DFT results

DFT (LDA) predicts that the In$_2$AlPAs$_2$ (0 1 0) surface (space group Cm) (6.2 Å thick) has an ionization potential (IP) of 5.4 eV.

PBE+D3(BJ) predicts that Zr2SeTe3 (space group P3m1) has a cell length a of 3.814 Å and a c lattice constant of 13.39 Å.

MACE-MPA-0 (machine-learned potential) predicts that an In substitutional in diamond cubic Si (space group Fd-3m) (sublattice concentration 1/54) has a substitution energy E$_{sub}$ of 1.2 eV.

SevenNet-0 (machine-learned potential) gives the 1T-PdTe$_2$ (10-10) surface (14.0 Å thick) a surface energy σ of 0.2 J/m2.

DFT-PBE gives KFeS$_2$ (space group C2/c) a cell length a of 7.104 Å, a lattice constant b of 11.50 Å and a c lattice constant of 5.277 Å. In the lab, KFeS2 (C2/c) shows a = 7.092, b = 11.348, c = 5.398 Å (powder X-ray diffraction, on the paper's own axes).

DFT-PBEsol gives the Au$_3$Mg$_2$ (0001) surface (space group P-3m1) (16.8 Å thick) a workfunction of 3.5 eV.

DFT-r2SCAN gives a neutral B vacancy defect in WB (space group C2/c) (W-rich case, periodic cell with 32 atoms) a ΔE$_f$ of -0.3 eV.

DFT-PBEsol predicts that In$_3$Al$_2$P$_5$ (space group Cm) has a volume of 23 Å³ per atom.

DFT-PBE gives the SrFe$_2$As$_2$ (1 0 1) surface (space group I4/mmm) (3.7 Å thick) (remark: doubtful: it includes the strain energy of another functional's geometry) a surface energy σ of 1.1 J/m2.

HSE06@PBE gives SnSiO$_4$ (space group C222$_1$) a calculated width of the largest electronic gap close to E$_F$ of 4.823 eV and a calculated E$_{gap}$ (HOMO-LUMO) of 4.823 eV.

DFT-PBE predicts that HfNbCN (space group P4/mmm) has a lowest zone-center optical phonon frequency (negative if imaginary) of 168.4 cm-1.

HSE03 gives a 2D slab of CdTiBr$_5$Cl a calculated energy gap of 2.4 eV.

PBE+D3(BJ) predicts that TaMoS2Te2 (space group Cm) has an average interlayer distance d of 6.542 Å.

DFT-PBEsol gives a (010) surface slab of InPb (slab thickness ca. 10 Å, Miller indices {110} referred to the underlying cubic lattice) a cell length a of 5.821 Å, a lattice constant b of 5.928 Å, an avg. NN distance r$_{NN}$ of 3.229 Å and a height difference Δz between the highest and lowest atoms of 8.291 Å.

PET-OMAD-S (machine-learned potential) gives SrCa7 (space group P-6m2) a Voigt–Reuss–Hill shear modulus of 7.78 GPa, a polycrystalline Young's modulus (Hill) of 20.25 GPa, a maximum zone-centre vibrational frequency of the computational cell of 149.3 cm-1, a mixing energy relative to Sr and Ca in the P63/mmc structure of 7.444 meV atom⁻¹, a Poisson's ratio from the Hill-averaged bulk and shear moduli of 0.301 and a longitudinal wave speed c$_L$ in a polycrystal of 3.870 km/s.

MACE-MPA-0 (machine-learned potential) gives a substitutional As impurity at the Si site in B20 CoSi (space group P2$_1$3) (sublattice concentration 1/16) a substitution energy E$_{sub}$ of 1.5 eV.

DFT-PBE predicts that the MgGeO$_3$ (0 0 1) surface (space group C2/m) (11.5 Å thick) has an ionization potential (IP) of 6.3 eV.

PBEsol+D3 predicts that the zincblende AlP (1 1 0) surface (space group F-43m) (5.8 Å thick) (remark: doubtful: it includes the strain energy of another functional's geometry) has a surface energy σ of 1.2 J/m2.

DFT-PBEsol gives the Mg$_2$SSe (11-20) surface (space group R-3m) (7.5 Å thick) an ionization potential (IP) of 5.1 eV.

DFT-PBE gives a (100) surface slab of SnBi (approximately 9 Å thick) a cell length a of 3.290 Å, a lattice constant b of 6.203 Å, an avg. NN distance r$_{NN}$ of 3.121 Å and a height difference Δz between the highest and lowest atoms of 6.087 Å.

DFT-PBE gives a neutral C vacancy defect in TiNb$_3$C$_2$N$_2$ (space group P-6m2) (32-atom supercell) an average DOS within approximately ±0.4 eV of the Fermi level of 0.465 states/eV per atom.

DFT (LDA) gives the BiSeI (0 1 0) surface (space group Pnma) (8.4 Å thick) a surface energy σ of 0.4 J/m2.

MACE-MPA-0+D3(BJ) (machine-learned potential) predicts that Ge$_2$HfSiN$_4$O$_2$ (space group P1) has a bulk modulus B$_0$ of 65 GPa.

DFT (LDA) predicts that the TiTaAl$_4$ (0 1 0) surface (space group Amm2) (5.8 Å thick) has an avg. NN distance r$_{NN}$ of 2.715 Å, a slab thickness between the outermost nuclei of 4.102 Å and a minimum interatomic distance of 2.651 Å.